Crystal, Space group, experimental value, Functional, Result
trigonal ThCs₂Cl₆, P3̄m1, -, r2SCAN+rVV10 shifted to the HSE06 gap, refractive index n (λ → ∞) 1.72; high-frequency dielectric constant ε∞ 2.95; optical constant n at 589 nm 1.74; optical anisotropy Δn in the long-wavelength limit 0.017; double refraction for 589 nm light 0.018; Abbe number (νd) 44
tetragonal In₂FeS₄, I4̄2m, "In2FeS4 (alloy, Fd-3m): electronic permittivity = 6.8 (far-infrared reflectivity at room temperature)", r2SCAN+rVV10 shifted to the HSE06 gap, refractive index n (λ → ∞) 2.30; high-frequency dielectric constant ε∞ 5.30; optical constant n at 589 nm 2.43; optical anisotropy Δn in the long-wavelength limit 0.053; double refraction for 589 nm light 0.070; direct absorption onset at α = 1 μm⁻¹ 2.49 eV
KTlSe3, Cmc21, -, r2SCAN+rVV10 shifted to the HSE06 gap, refractive index n (λ → ∞) 3.01; high-frequency dielectric constant ε∞ 9.05; optical constant n at 589 nm 3.45; optical anisotropy Δn in the long-wavelength limit 0.703; double refraction for 589 nm light 1.070; direct absorption onset at α = 1 μm⁻¹ 1.06 eV
orthorhombic HgLiI₃, Cmc2₁, -, r2SCAN+rVV10 shifted to the HSE06 gap, refractive index n (λ → ∞) 2.22; high-frequency dielectric constant ε∞ 4.93; optical constant n at 589 nm 2.38; optical anisotropy Δn in the long-wavelength limit 0.166; double refraction for 589 nm light 0.209; direct absorption onset at α = 1 μm⁻¹ 2.75 eV
tetragonal AgK₄Br₅, I4, -, r2SCAN+rVV10 shifted to the HSE06 gap, refractive index n (λ → ∞) 1.70; high-frequency dielectric constant ε∞ 2.88; optical constant n at 589 nm 1.73; optical anisotropy Δn in the long-wavelength limit 0.006; double refraction for 589 nm light 0.005; Abbe number (νd) 33
ZnTe, P63mc, "ZnTe (cubic (-43m), F-43m): refractive index = 2.91 (at 700 nm); ZnTe (sphalerite, F-43m): electronic permittivity = 7.28", r2SCAN shifted to the HSE06 gap with spin–orbit coupling, refractive index n (λ → ∞) 2.72; high-frequency dielectric constant ε∞ 7.42; optical constant n at 589 nm 3.04; optical anisotropy Δn in the long-wavelength limit 0.005; double refraction for 589 nm light 0.004; direct absorption onset at α = 1 μm⁻¹ 2.16 eV
orthorhombic SnSe₂, Ibam, "SnSe2 (CdI2 type, P-3m1): size of the birefringence = 0.38 (single crystal, at 1000 nm); SnSe2 (P-3m1): refractive index = 2.88 (along c), electronic permittivity = 10.7 (in the basal plane, infrared reflectivity)", r2SCAN+rVV10 shifted to the HSE06 gap, refractive index n (λ → ∞) 2.48; high-frequency dielectric constant ε∞ 6.16; optical constant n at 589 nm 2.71; optical anisotropy Δn in the long-wavelength limit 0.296; double refraction for 589 nm light 0.292; direct absorption onset at α = 1 μm⁻¹ 2.64 eV
orthorhombic AuCs₄Br₃, Cmmm, -, r2SCAN+rVV10 shifted to the HSE06 gap, refractive index n (λ → ∞) 1.75; high-frequency dielectric constant ε∞ 3.07; optical constant n at 589 nm 1.81; optical anisotropy Δn in the long-wavelength limit 0.002; double refraction for 589 nm light 0.005; Abbe number (νd) 18